Calculated properties

With DFT-r2SCAN, we obtain for Cs<sub>2</sub>ZnCl<sub>2</sub>Br<sub>2</sub> (I4/mmm) a formation energy of -1.8 eV per atom. Calculations on ordered Sc<sub>0.4</sub>Ga<sub>0.6</sub>N (Imm2) with DFT-r2SCAN (remark: without LO-TO splitting) yield a highest zone-center phonon frequency of 686 cm⁻¹. Calculations on HgPb2Br4 (C2/m) with DFT-PBEsol yield a lowest optical phonon at the zone centre (negative if imaginary) of 16.62 cm⁻¹. With HISS, we obtain for ordered In<sub>0.25</sub>Al<sub>0.5</sub>Ga<sub>0.25</sub>P<sub>0.5</sub>Sb<sub>0.5</sub> (Pm) a mean electron effective mass of 0.19 electron masses. With PET-OMAD-S (machine-learned potential), we obtain for half-Heusler TiCoSb ((001) plane strained biaxially by +0.8%) a mean lattice thermal conductivity at 300 K of 17.47 W/(m K), a lattice thermal conductivity across the c axis at 300 K of 17.34 W/(m K), a lattice thermal conductivity along the c axis at 300 K of 17.74 W/(m K) and a mean lattice thermal conductivity at 300 K with a single isotope of each element of 17.80 W/(m K). As measured, unstrained TiCoSb (F-43m) has a thermal conductivity of 24 W/(m K) (polycrystal, 300 K, measured total) and a thermal conductivity of 19 W/(m K) (polycrystal, 295 K). As measured, unstrained TiCoSb (half-Heusler, F-43m) has a thermal conductivity of 8.07 W/(m K) (300 K, lattice part, electronic part subtracted by Wiedemann-Franz law). With r2SCAN+rVV10, we obtain for FeMn3Al2 (P4/mmm) a net magnetic moment of 2.0 μB per atom. Calculations on Nb2FePtSn2 (I-42d) (+3% biaxial strain in the (100) plane) with DFT-r2SCAN yield an energy relative to the unstrained cell of 29.40 meV/atom and a mean in-plane stress, positive in tension of 8.039 GPa. With DFT-r2SCAN, we obtain for Ga<sub>3</sub>AsSb<sub>2</sub> (P-4m2) a volume of 27 Å³ per atom. With DFT-PBEsol, we obtain for Cs<sub>2</sub>KCuF<sub>6</sub> double perovskite ((111) plane strained biaxially by -0.8%) a net magnetic moment of 0.2 μB per atom. With DFT-PBEsol, we obtain for Au2In3Ag (R3m) a density of states within about 0.2 eV of the Fermi level of 0.331 states/eV per atom, a shear modulus (Hill average) of 15.00 GPa, a Young's modulus (Hill average) of 42.43 GPa, an elastic constant C11 of 106.5 GPa, an elastic constant C12 of 73.14 GPa and an elastic constant C13 of 69.81 GPa. With rVV10, we obtain for ZrMoS<sub>4</sub> (zirconium molybdenum sulfide) (Pmmn) a volume of 20 Å³ per atom. Calculations on elpasolite-type Cs<sub>2</sub>AgInF<sub>6</sub> with DFT-r2SCAN yield a calculated band gap of 2.6 eV. Calculations on intermetallic In<sub>3</sub>Pt<sub>2</sub> (C2/m) with PET-OMat-S (machine-learned potential) yield a highest zone-centre vibration of the computed cell of 169.6 cm⁻¹. Calculations on NbAsO<sub>5</sub> (P4/n) with DFT-HSE06 yield a calculated smallest direct gap of 5.060 eV. With PET-MAD-S 1.6 (machine-learned potential), we obtain for AgCuZnGeS<sub>4</sub> (I-4) a shear modulus (Hill average) of 24.08 GPa, a Young's modulus (Hill average) of 64.77 GPa, an elastic constant C11 of 87.31 GPa, an elastic constant C12 of 60.18 GPa, an elastic constant C13 of 59.25 GPa and an elastic constant C33 of 93.60 GPa. With DFT-PBEsol, we obtain for Be<sub>4</sub>SiC<sub>3</sub>N<sub>8</sub> (C2) a formation energy of -0.5 eV per atom. Calculations on Ga5N3As2 (R3m) (-2% biaxial strain in the (10-10) plane) with DFT-PBEsol yield an energy relative to the unstrained cell of 8.652 meV/atom and a mean in-plane stress, positive in tension of -4.740 GPa. Calculations on Na5BrI4 (I4/mmm) with DFT (LDA) yield a mean electron effective mass of 0.27 electron masses. Calculations on BaSr<sub>2</sub>Zn<sub>3</sub>O<sub>6</sub> (barium strontium zinc oxide) (C2) (at 4.5 gigapascals) with DFT-PBEsol yield a lowest optical phonon at the zone centre (negative if imaginary) of 48.92 cm⁻¹, a mean electronic relative permittivity of 4.104 and a long-wavelength refractive index (mean over directions) of 2.026. With MACE-MPA-0+D3(BJ) (machine-learned potential), we obtain for Cd3Zn4Se7 (R3m) (-2% biaxial strain in the (0001) plane) an energy relative to the unstrained cell of 6.237 meV/atom and a mean in-plane stress, positive in tension of -2.030 GPa. Calculations on Ba<sub>2</sub>CoZnN (barium cobalt zinc nitride) (P4/mmm) with DFT-PBEsol yield a formation energy of -0.3 eV per atom. Calculations on TiO<sub>3</sub> (titanium oxide) (P6<sub>3</sub>22) (with the lattice vectors of IrO<sub>3</sub>) with DFT (LDA) (remark: doubtful: the run may have ended in a false, metastable or unconverged electronic or spin state) yield a net magnetic moment of 0.0 μB per atom. Calculations on Al<sub>7</sub>P<sub>3</sub>As<sub>2</sub>Sb<sub>2</sub> (R3m) (with the lattice vectors of Ga<sub>7</sub>P<sub>3</sub>As<sub>2</sub>Sb<sub>2</sub>) with B3LYP yield a calculated band gap of 1.4 eV. Calculations on PbCd2SeTe2 (Cm) (-0.75% uniaxial strain along [010]) with DFT-r2SCAN yield a longest distance from Te to its first shell of neighbours of 3.102 Å and a mean transverse strain of 0.250 %.